DFT results

SrH(OH) (P2₁/m, no. 11) by DFT-r2SCAN → net magnetic moment μ 0.00 μ_B/atom
V2O(PO4) (I41/amd) by DFT-r2SCAN → net magnetic moment μ 0.62 μ_B/atom [experimental value: VP0.5O2.5 (alloy, C2/c): saturation moment per atom 0.0675 μB (2 K, magnetisation)]